Computed values

According to r2SCAN+D4, NaCuC2 (space group P4/mmm) (-1% biaxial strain in the (110) plane) (remark: doubtful) has an ε(0) of 6.6.
According to DFT (PBEsol), SnPb2Mg2S5 (space group R3m) (under uniaxial strain of +2.4% in the [0001] direction) (remark: doubtful: the smearing may have much effect on the result; without LO-TO splitting) has a highest phonon wavenumber at q = 0 (without LO–TO splitting) of 316 cm-1.
According to MACE-MPA-0 (machine-learned potential), Ga3AlAs2Sb2 (space group R3m) has an enthalpy of formation of -0.23 eV per atom.
At the r2SCAN meta-GGA level, V2Al5Zn (space group Cmmm) shows a density of states N(E) averaged over approximately EF ± 0.4 eV of 0.456 states/eV per atom, a GH of 103.5 GPa, a Hill-averaged Young's modulus of 246.0 GPa, a highest zone-center phonon frequency of the computed cell of 431.4 cm-1, a VRH Poisson's ratio of 0.189 and a polycrystalline P-wave velocity of 7.865 km/s.
According to r2SCAN meta-GGA, NiTiGe (space group Pnma) (under uniaxial strain of +2% in the [010] direction) has a volume per atom of 13.8 A^3/atom.
According to r2SCAN+SOC, Zr2SnSe3Te3 (space group P3m1) (on the lattice of Zr2TiSe3Te3) has a density of states N(E) averaged over approximately EF ± 0.2 eV of 0.353 states/eV per atom.
According to DFT (PBEsol), LuY3O6 (space group P3m1) has a single-crystal elastic constant C13 of 103.4 GPa, a single-crystal elastic constant C33 of 185.3 GPa, a single-crystal elastic constant C44 of 87.29 GPa, a VRH Poisson's ratio of 0.354, a polycrystalline P-wave velocity of 5.676 km/s and a S-wave velocity of the polycrystalline material of 2.698 km/s.
At the SevenNet-l3i5 (machine-learned potential) level, NiAl2 (space group Cmmm) shows an enthalpy of formation of -0.39 eV per atom.
At the r2SCAN meta-GGA level, WMo3 (space group Pm-3n) (cell parameters taken from Ta3W) (remark: doubtful) shows a density of states N(E) averaged over approximately EF ± 0.2 eV of 0.476 states/eV per atom.
At the r2SCAN meta-GGA level, RhBaSi3 (space group Fmm2) shows a density of states N(E) averaged over approximately EF ± 0.4 eV of 0.402 states/eV per atom and a highest zone-center phonon frequency of the computed cell of 324.9 cm-1.
At the r2SCAN meta-GGA level, AgPd2W (space group P4/mmm) shows a density of states N(E) averaged over approximately EF ± 0.2 eV of 0.473 states/eV per atom, a mean Fermi velocity ⟨vF⟩ of 6.156 10⁵ m/s, a direction-averaged Drude plasma frequency of 6.156 eV, a bare in-plane plasma frequency ωp,ab of 6.514 eV, a Drude plasma energy ħω_p along the c axis of 5.370 eV and a directionally averaged resistivity–mean free path product of 9.699 10⁻¹⁶ Ω m².
According to DFT (PBEsol), Bi2SiO5 (space group Cmc21) (+3.6% shear strain between [001] and [010]) (remark: without LO-TO splitting) has a highest phonon wavenumber at q = 0 (without LO–TO splitting) of 1010 cm-1.
According to DFT-LDA, TlRb2CsCl4 (space group P2/m) has a volume per atom of 33.2 A^3/atom.
At the DFT (PBEsol) level, NiCo3Ta2 (space group R-3m) shows a density of states N(E) averaged over approximately EF ± 0.4 eV of 1.343 states/eV per atom, a GH of 135.9 GPa, a Hill-averaged Young's modulus of 349.1 GPa, a highest zone-center phonon frequency of the computed cell of 391.8 cm-1, a VRH Poisson's ratio of 0.284 and a polycrystalline P-wave velocity of 5.784 km/s.
At the DFT (PBEsol) level, platinous sulfide (PtS) (space group P4_2/m) (under uniaxial strain of -3% in the [110] direction) (remark: without LO-TO splitting) shows a highest phonon wavenumber at q = 0 (without LO–TO splitting) of 448 cm-1.
At the PBEsol on HSE06 bands+SOC level, wurtzite boron monophosphide (remark: doubtful) shows an isotropic average of the electron mobility at T = 300 K of 3583 cm² V⁻¹ s⁻¹, a 300 K electron mobility parallel to the basal plane of 2842 cm² V⁻¹ s⁻¹, an electron mobility along the c axis at 300 K of 5063 cm² V⁻¹ s⁻¹, a 300 K hole mobility μp, avg. over crystal directions of 2011 cm² V⁻¹ s⁻¹, a basal-plane μp at 300 K of 2156 cm² V⁻¹ s⁻¹ and a hole mobility along the c axis at 300 K of 1721 cm² V⁻¹ s⁻¹. Experimentally, BP (F-43m) has an electron mobility of 40 cm²/(V s) (300 K) and an electron mobility of 120 cm²/(V s) (300 K, drift mobility, purest material). Experimentally, BP (sphalerite, low-temperature, F-43m) has a hole mobility of 70 cm²/(V s) (298 K). Experimentally, BP (zincblende, F-43m) has an electron mobility of 120 cm²/(V s) and a hole mobility of 500 cm²/(V s) (300 K, heavy holes).
At the PBEsol+SOC level, HgLiFrS2 (space group I-4m2) (remark: doubtful: it includes the strain energy of another functional's geometry) shows an enthalpy of formation of -0.91 eV per atom.
At the HSE06+D3(BJ) level, beta-selenious anhydride shows a volume per atom of 14.1 A^3/atom. In the lab, SeO2 (P42/mbc) shows a volume of 14.58 Å³/atom (139 K, diffraction).
According to DFT (PBEsol), aluminum orthoniobate (AlNbO4) (space group P2/c) (remark: doubtful) has a hole eff. mass (directional harmonic avg.) of 2.068 m0.
According to DFT (PBEsol), PtIr2Zr (space group P4/mmm) has a calculated band gap of 0.00 eV.
According to r2SCAN meta-GGA, rutile tin(IV) oxide (space group P4_2/mnm) (biaxially strained by +0.75% in the (100) plane) has a unit-cell edge length c of 3.232 angstrom, a crystal density of 6.832 g/cm³, an average nearest-neighbor distance of 2.062 angstrom, a shortest bond length from O to its first coordination sphere of 2.062 angstrom, a longest center-to-vertex distance in the O coordination polyhedron of 2.077 angstrom and an out-of-plane strain normal to (100) of -0.953 %. When unstrained SnO2 (cassiterite, P42/mnm) is measured, a = 4.73, c = 3.18 Å and the density is 6.95 g/cm³ (single crystal).
According to rMS-RPBEl, PbNaSeI (space group R3m) has an enthalpy of formation of -0.84 eV per atom.
At the BLYP level, Ca4SrS5 (space group C2/m) (remark: doubtful: it includes the strain energy of another functional's geometry) shows an enthalpy of formation of -2.26 eV per atom.
At the r2SCAN+D3(BJ)-ATM level, Cs4Rb2OTe2 (space group C2/m) shows an effective mass of electrons of 0.35 m0.